Simulation summary

crystal  symmetry  case  functional  remark  result  measured
BaH4O2Br2  C2/c  neutral H vacancy (site 1 of 2), 36-atom cell, from the pure elements  HSE06  -  defect formation energy 2.8 eV  -
CN4Ti5  I4/mmm, No. 139  (110) slab, 4.2 Å thin film  HSE06  -  calculated band gap 0.0 eV  -
Hf3InN  Cmcm, No. 63  -  AM05  -  density of states within about 0.4 eV of the Fermi level 0.509 states/eV per atom  -
Ga2IrLaPd  P4/nmm, No. 129  v(Pd)⁰, supercell size: 30 atoms, reference: pure elements  mBEEF  doubtful: it includes the strain energy of another functional's geometry  defect formation energy 1.8 eV  -
BiSb3Te6  Pm, No. 6  -  LDA  doubtful: the gap is so narrow that the bands may be crossed or inverted  calculated smallest direct gap 0.017 eV  BiSb3Te6 (alloy, R-3m): band gap 0.17 eV (FTIR absorption edge)
Au3Pd4  -  (001) thin film, around 10 Å thick, {110} surface in the parent cubic setting, substitutional Pt on the outermost Pd sites  HSE06  -  work function 5.3 eV  -
Fe2Rh3Au3Al4  I4/mmm  -  BEEF-vdW  -  density of states within about 0.4 eV of the Fermi level 0.521 states/eV per atom; spin polarisation near the Fermi level -43.52 %; largest spin moment on one atom 2.913 μB  -
C2GaGeTa4  P-6m2, No. 187  (11-20) slab, 7.9 Å thin film  SOGGA  -  work function 4.1 eV  -
PtS4Se2Ta2  -  2D sheet  LDA  -  work function 5.5 eV  -
ordered RbMo0.5W0.5Cl6  R-3m, No. 166  -  r²SCAN  -  volume 28 Å³/atom  -
Fe7Ni  R-3m, No. 166  -  PBEsol+DMFT  -  largest lasting moment of a d shell in the paramagnet 2.111 μB; largest instantaneous moment of a d shell 2.520 μB  -
Au6CuSn12  R-3, No. 148  -  SevenNet-l3i5 (machine-learned potential)  -  shear modulus (Hill average) 7.34 GPa; Young's modulus (Hill average) 21.09 GPa; elastic constant C11 65.84 GPa; elastic constant C12 50.53 GPa; elastic constant C13 51.59 GPa; elastic constant C33 65.84 GPa  -
copper germanium sulphide  Imm2, No. 44  -  LDA  -  density of states within about 0.4 eV of the Fermi level 0.128 states/eV per atom  -
AsMnO6Sr  P312, No. 149  -  HISS  -  largest spin moment on one atom 2.656 μB  -
HfRuSc4  P4/mmm, No. 123  (110) slab, 4.5 Å thin film  MS-B86bl  -  density of states within about 0.2 eV of the Fermi level 1.319 states/eV per atom  -
Ga9Ir2  Pc, No. 7  Ge(Ga) (site 4 of 9), 1 of 36 replaced  HSE03  -  density of states within about 0.4 eV of the Fermi level 0.187 states/eV per atom  -
Sb2SnTi6  P-62m, No. 189  (10-10) slab, 18.6 Å thin film  r²SCAN  -  work function 3.9 eV  -
CGe4Si5  P1, No. 1  Sb(Ge) (site 4 of 4), 1 of 12 replaced  PBEsol  -  substitution energy 0.9 eV  -
AlCaGa2Pd4  R-3m, No. 166  (10-10) slab, 3.7 Å thin film  HSEsol  -  calculated band gap 0.0 eV  -
Co4Hf2Si4Zr  Immm, No. 71  -  r²SCAN  -  mean distance from Zr to its 6 nearest neighbours 2.717 Å  -
alpha-divanadium pentoxide  Pmmn, No. 59  H(O) (1-fold site), 10% H substitution  r²SCAN  -  net spin moment of the cell 1 μB; largest spin moment on one atom 0.448 μB  -
hexagonal-diamond Ge  P63/mmc  Pb substituting for Ge, 1 in 48  PET-OMat-S (machine-learned potential)  -  substitution energy 0.8 eV  -
AgAl4Ni3  R3m, No. 160  -  r²SCAN  -  net moment 0.2 μB/atom  -
PtAl8  I4/mmm  Ir substituting for Pt, 1 in 8  vdW-DF2  doubtful: it includes the strain energy of another functional's geometry  substitution energy -0.1 eV  -